Simulation summary

r²SCAN gives La2IrIn8 (#123) a cell volume per atom of 25.3 Å³ per atom. In the lab, it shows a volume of 24.79 Å³/atom (293 K, diffraction).
GGA-PBE predicts that rock salt LaSe has a cell volume per atom of 28.7 Å³ per atom. Measurements on it find a volume of 27.65 Å³/atom (diffraction).
MACE-MPA-0 (machine-learned potential) gives Cd3SeTe2 (#119) (+1.6% (001) biaxial strain) a cell volume per atom of 34.8 Å³ per atom.
r²SCAN gives zinc-blende GaP (F-43m) a cell volume per atom of 20.3 Å³ per atom. When it is measured, the volume is 20.24 Å³/atom (diffraction).
PET-OMAD-S (machine-learned potential) predicts that HfZr3Si4 (#47) has a cell volume per atom of 17.4 Å³ per atom.
r²SCAN gives Pb2SSe (#166) a cell volume per atom of 28.0 Å³ per atom.
GGA-PBEsol predicts that AuTe2I (Pmma) (-3% biaxial strain in the (010) plane) has a cell volume per atom of 28.6 Å³ per atom. In the lab, unstrained AuTe2I (Pmma) shows a volume of 30.24 Å³/atom (diffraction).
LDA gives Al2CoCu (#123) a cell volume per atom of 11.6 Å³ per atom.
r²SCAN gives trigonal K3NaCr2O8 (under uniaxial strain of +1% in the [0001] direction) a cell volume per atom of 15.8 Å³ per atom. Experimentally, unstrained K3NaCr2O8 (P-3m1) has a volume of 15.96 Å³/atom (diffraction).
PET-OMAD-S (machine-learned potential) gives delafossite PtCoO2 (-0.75% (11-20) biaxial strain) a cell volume per atom of 10.0 Å³ per atom.
PBE+U predicts that CsScMnF6 (#74) has a cell volume per atom of 18.5 Å³ per atom.
GGA-PBEsol gives BiSe (Fm-3m) a cell volume per atom of 28.8 Å³ per atom. Experiment gives it a volume of 26.87 Å³/atom (diffraction).
SevenNet-0 (machine-learned potential) gives Hg2AsI (#156) a cell volume per atom of 30.6 Å³ per atom.
PET-OMat-S (machine-learned potential) predicts that La2Sb (#139) has a cell volume per atom of 32.9 Å³ per atom. Measurements on La2Sb (I4/mmm) find a volume of 32.32 Å³/atom (diffraction).
GGA-PBE gives GeSiS4 (I-4) (+2.4% uniaxial strain along [110]) a cell volume per atom of 24.7 Å³ per atom.
LDA gives 2H-SnS2 (#164) a cell volume per atom of 21.7 Å³ per atom.
GGA-PBEsol gives Ca5OSe4 (#139) (4 GPa) a cell volume per atom of 21.8 Å³ per atom.
GGA-PBEsol predicts that ScAlO3 (#161) (2.5 GPa) has a cell volume per atom of 9.6 Å³ per atom. When ScAlO3 (Pnma) at ambient pressure is measured, the volume is 9.30 Å³/atom (283 K, diffraction).
GGA-PBE predicts that PdNi (#187) has a cell volume per atom of 13.3 Å³ per atom.
PET-OMat-S (machine-learned potential) gives monoclinic NaN3 (1.5 GPa) a cell volume per atom of 14.0 Å³ per atom.
GGA-PBEsol gives BaHfSi3O9 (#188) (+0.8% (0001) biaxial strain) a cell volume per atom of 14.2 Å³ per atom. As measured, unstrained BaHfSi3O9 (P-6c2) has a volume of 14.20 Å³/atom (diffraction).
PET-OMat-S (machine-learned potential) predicts that Cu6SbAsSe8 (Amm2) (-0.75% biaxial strain in the (001) plane) has a cell volume per atom of 22.6 Å³ per atom.
SevenNet-l3i5 (machine-learned potential) gives InVC2 (#156) (ordered P3m1 structure with 50% unlike-atom pairs) a cell volume per atom of 13.9 Å³ per atom.
rev-vdW-DF2 predicts that SnGeO2 (P4/nmm) (+1.5% biaxial strain in the (001) plane) has a cell volume per atom of 16.4 Å³ per atom.
GGA-PBE gives HfNb2VC4 (R3m) (+1% biaxial strain in the (0001) plane) a cell volume per atom of 11.1 Å³ per atom.
r²SCAN predicts that ScAlN2 (R-3m) has a cell volume per atom of 9.8 Å³ per atom.
GGA-PBE predicts that B2 NiAl (Pm-3m) has a cell volume per atom of 12.1 Å³ per atom. Experiment gives it a volume of 11.96 Å³/atom (diffraction).
GGA-PBE gives Ti2Nb3N5 (R-3m) a cell volume per atom of 10.3 Å³ per atom.
GGA-PBE predicts that Sn4C3Ge (P-43m) has a cell volume per atom of 19.4 Å³ per atom.
PET-MAD-S 1.6 (machine-learned potential) predicts that cubic K2TeBr6 has a cell volume per atom of 34.4 Å³ per atom. Experimentally, K2TeBr6 (Fm-3m) has a volume of 34.47 Å³/atom (diffraction).
PBE+D3(BJ) predicts that ZrPtP2Cl2 (#6) (under uniaxial strain of -0.5% in the [100] direction) has a cell volume per atom of 20.8 Å³ per atom.
r²SCAN predicts that SnSi4Ge5 (#44) (+1% (001) biaxial strain) has a cell volume per atom of 22.9 Å³ per atom.